| compound | space group | system | theory | remark | result | lab value |
|---|---|---|---|---|---|---|
| trigonal CdZn7S8 | P3m1, #156 | - | r2SCAN meta-GGA | - | calculated largest eigenvalue gap in the neighborhood of the Fermi level 2.159 eV; calculated E_LUMO − E_HOMO 2.159 eV | - |
| cubic BaZrO3 | Pm-3m | neutral Ba vacancy, 40-atom cell | HSE06 hybrid DFT | - | calculated largest eigenvalue gap in the neighborhood of the Fermi level 4.087 eV; calculated E_LUMO − E_HOMO 0.000 eV; max. atomic spin moment ms 0.116 μ_B | undoped BaZrO3 (Pm-3m): band gap = 4.97 eV (powder, 295 K, diffuse reflectance) |
| M'-YTaO4 | P2/c | - | DFT (PBE) | - | calculated largest eigenvalue gap in the neighborhood of the Fermi level 4.035 eV; calculated E_LUMO − E_HOMO 4.035 eV | band gap = 5.1 eV (powder, absorption edge and luminescence excitation) |
| In2Ga3AlAs6 | Cm | neutral Ga-on-In antisite (site 1 of 2), 36-atom cell | HSE06+D3(BJ) | - | calculated largest eigenvalue gap in the neighborhood of the Fermi level 1.199 eV; calculated E_LUMO − E_HOMO 1.199 eV | - |
| tetragonal BaSr2Ti3O9 | P4/mmm, #123 | neutral missing titanium atom (V(Ti)) (site 1 of 2), 30 atoms/cell | DFT (PBEsol) | doubtful: the moment doesn't fit the electron count, so bands are partly filled on this k-mesh | calculated largest eigenvalue gap in the neighborhood of the Fermi level 1.892 eV; calculated E_LUMO − E_HOMO 0.000 eV | - |
| tetragonal MgZnO2 | P4/mmm, #123 | - | HSE06 hybrid DFT | - | calculated largest eigenvalue gap in the neighborhood of the Fermi level 3.474 eV; calculated E_LUMO − E_HOMO 3.474 eV | MgZnO2 (alloy, P63mc): band gap = 4.5 eV (film) |
| rhombohedral MgCdSn2O6 | R3, #146 | antimony atom occupying a tin lattice site (Sb(Sn)) (site 2 of 2), substitution level 1/8 | DFT (PBE) | - | calculated largest eigenvalue gap in the neighborhood of the Fermi level 1.401 eV; calculated E_LUMO − E_HOMO 0.000 eV | - |
| trigonal W4SSe7 | P3m1, #156 | - | GFN1-xTB (tight binding) | - | calculated largest eigenvalue gap in the neighborhood of the Fermi level 1.133 eV; calculated E_LUMO − E_HOMO 1.133 eV | - |
| calcite-type FeBO3 | R-3c | - | HSE06 hybrid DFT | - | calculated largest eigenvalue gap in the neighborhood of the Fermi level 3.692 eV; calculated E_LUMO − E_HOMO 3.692 eV; max. atomic spin moment ms 4.093 μ_B | ordered moment = 4.7 μB (for Fe, 77 K) |
| trigonal Zn4Se3Te | P3m1, #156 | chlorine atom occupying a selenium lattice site (Cl(Se)) (site 1 of 3), doped with 8.33% chlorine | RPBE | - | calculated largest eigenvalue gap in the neighborhood of the Fermi level 0.562 eV; calculated E_LUMO − E_HOMO 0.000 eV | - |
| trigonal WMoSSe3 | P3m1, #156 | - | HSE06 hybrid DFT | - | calculated largest eigenvalue gap in the neighborhood of the Fermi level 1.272 eV; calculated E_LUMO − E_HOMO 1.272 eV | - |
| β-InSe | P63/mmc | - | HSE03 | - | calculated largest eigenvalue gap in the neighborhood of the Fermi level 1.002 eV; calculated E_LUMO − E_HOMO 1.002 eV | band gap = 1.34 eV (single crystal, 17 K, optical absorption edge) |
| trigonal YScAlN3 | P3m1, #156 | - | r2SCAN meta-GGA | - | calculated largest eigenvalue gap in the neighborhood of the Fermi level 0.777 eV; calculated E_LUMO − E_HOMO 0.777 eV | - |
| S | P3221 | P substituting for S, 1 in 27 | HSE06 hybrid DFT | doubtful | calculated largest eigenvalue gap in the neighborhood of the Fermi level 2.025 eV | undoped S (Fddd): band gap = 2.6 eV (300 K) |
| β-TaNO | - | sulfur atom occupying a nitrogen lattice site (S(N)), doped with 12.5% sulfur | r2SCAN meta-GGA | - | calculated largest eigenvalue gap in the neighborhood of the Fermi level 2.002 eV; calculated E_LUMO − E_HOMO 0.000 eV | undoped TaNO (P21/c): band gap = 2.5 eV (approximate value) |
| marcasite-type ruthenium diphosphide | Pnnm, #58 | - | HSEsol | - | calculated largest eigenvalue gap in the neighborhood of the Fermi level 1.089 eV; calculated E_LUMO − E_HOMO 1.089 eV | optical gap = 0.8 eV (298 K) |